Simulation summary

According to PBEsol, SnPb3Se4 (110) [P4/mmm, #123] (12.1 Å film) has an ionization potential (IP) of 4.24 eV.

At the HSE06 level, ZnCaSrAs2 (100) [Cmc21, #36] (8.5 Å film) shows an ionization potential (IP) of 4.04 eV.

According to r²SCAN, the (110) surface of Sr2Nb2O7 [C2/m] (11.2 Å film) has an ionization potential (IP) of 6.39 eV.

At the rVV10 level, a two-dimensional crystal of SnKFI2 [P21/m, #11] (1 layer) shows an ionization potential (IP) of 5.62 eV.

According to HSE06, the (11-20) surface of HfZr2SiC4 [P3m1] (8.6 Å film) has an ionization potential (IP) of 3.62 eV.

At the HISS level, PbCa4Te5 (110) [I4/mmm, #139] (9.5 Å film) shows an ionization potential (IP) of 4.88 eV.

According to HSE12s, a sheet of Nb3TeI7 [P3m1] (2 layers) (remark: doubtful) has an ionization potential (IP) of 4.63 eV.

When GaAs (F-43m) is measured, the ionisation energy is 5.4 eV (single crystal, (100) face, 298 K, photoemission yield spectroscopy). At the PBEsol level, GaAs (100) [P42/mnm, #136] (6.9 Å film) shows an ionization potential (IP) of 5.07 eV.

At the HSE06 level, AuCsTe2Se (001) [C2/c, #15] (11.4 Å film) shows an ionization potential (IP) of 5.12 eV.

At the r²SCAN level, NiCs2Cl5 (100) [I4mm, #107] (7.2 Å film) shows an ionization potential (IP) of 6.64 eV.

According to HSEsol, Al3InAsSb3 (010) [Cm, #8] (10.8 Å film) has an ionization potential (IP) of 5.29 eV.

According to r²SCAN+D3(BJ)-ATM, a two-dimensional crystal of In2Te5 [C2/m, #12] (3 layers) has an ionization potential (IP) of 5.11 eV.

According to HISS+SOC, Sn2Ge3Se4Te (010) [Cm, #8] (6.1 Å film) has an ionization potential (IP) of 5.16 eV.

According to PBEsol, the (110) surface of half-Heusler LiZnAs [F-43m] (12.5 Å film) has an ionization potential (IP) of 3.96 eV.

In the lab, TiO2 (P42/mnm) shows an ionisation energy of 8 eV ((110) face). According to r²SCAN, TiO2-II (110) (7.0 Å film) has an ionization potential (IP) of 7.83 eV.

At the BEEF-vdW level, ordered Cd0.5Zn0.5O (010) [Cmc21, #36] (12.6 Å film) shows an ionization potential (IP) of 5.57 eV.

At the r²SCAN+rVV10 level, a two-dimensional crystal of PtSnTiS6 [Cm, #8] (1 layer) shows an ionization potential (IP) of 6.46 eV.

According to HISS, a (100)-oriented slab of Bi2CaF8 (about 8 Å thick (on the ordered crystal's own axes), with Cl for the outermost F) has an ionization potential (IP) of 6.69 eV.

At the PBEsol level, a (100)-oriented slab of MnKF3 (about 9 Å thick, with Cl for the outermost F) shows an ionization potential (IP) of 5.12 eV.

According to HISS, a (100)-oriented slab of CuKO2 (about 9 Å thick, with Rb for the outermost K) has an ionization potential (IP) of 5.38 eV.

According to r²SCAN+D3(BJ)-ATM, tetragonal HfO2 (101) (5.8 Å film) has an ionization potential (IP) of 6.89 eV.

At the rVV10 level, a sheet of Ge4SSe3 [P21/m] (3 layers) shows an ionization potential (IP) of 4.87 eV.

At the HISS+SOC level, Bi2PdRuHf2 (010) [I-42d, #122] (4.5 Å film) shows an ionization potential (IP) of 4.15 eV.

According to r²SCAN, AgSrTeF (100) [P4/nmm, #129] (4.3 Å film) has an ionization potential (IP) of 4.07 eV.